{"formula": "orthorhombic Al2AsPO8", "sg": "#16", "case": "-0.8% equibiaxial strain in (100)", "xc": "SevenNet-0+D3(BJ) (machine-learned potential)", "strain energy per atom [meV atom⁻¹]": 0.610, "mean in-plane stress σ∥ (positive = tensile) [GPa]": -0.863}
{"formula": "orthorhombic SnB2CGe", "sg": "#46", "case": "at a pressure of 9 GPa", "xc": "GGA-PBEsol", "D(E) averaged from about 0.2 eV below to about 0.2 eV above EF [states/eV per atom]": 0.169}
{"formula": "hexagonal TaGe2 (tantalum digermanide)", "sg": "#180", "case": "+3% [0001] uniaxial strain", "xc": "optB88-vdW", "remark": "doubtful", "strain energy per atom [meV atom⁻¹]": 14.90}
{"formula": "monoclinic GaAlO3", "sg": "#8", "case": "-4.5% (001) biaxial strain, out-of-plane dimension fixed", "xc": "HSE06@PBE", "calculated Eg (direct) [eV]": 5.947, "experimental value": "GaAlO3 (alloy, R-3c): band gap = 6.45 eV (film, XPS energy-loss onset)"}
{"formula": "ZB indium phosphide", "case": "-1% [110] uniaxial strain", "xc": "HSE", "calculated Eg (direct) [eV]": 1.202, "experimental value": "unstrained InP (cubic (-43m), F-43m): band gap = 1.35 eV"}
{"formula": "MnSnTi2O6", "sg": "R3", "xc": "GGA-PBEsol", "average volume per atom [A^3/atom]": 11}
{"formula": "orthorhombic OsSb2 (osmium diantimonide)", "sg": "#58", "case": "under uniaxial strain of +2% in the [100] direction, other dimensions fixed", "xc": "PET-OMat-S (machine-learned potential)", "remark": "without LO-TO splitting", "highest-frequency Γ mode without LO–TO splitting [1/cm]": 218}
{"formula": "tetragonal Sc2O2Te", "sg": "#139", "case": "under uniaxial strain of +2% in the [001] direction, other dimensions fixed", "xc": "GGA-PBE", "mean nearest-neighbor separation [Å]": 2.352, "shortest Sc–neighbor distance in the first coordination shell [Å]": 2.109, "d_max from Sc to its first coordination shell [Å]": 2.109}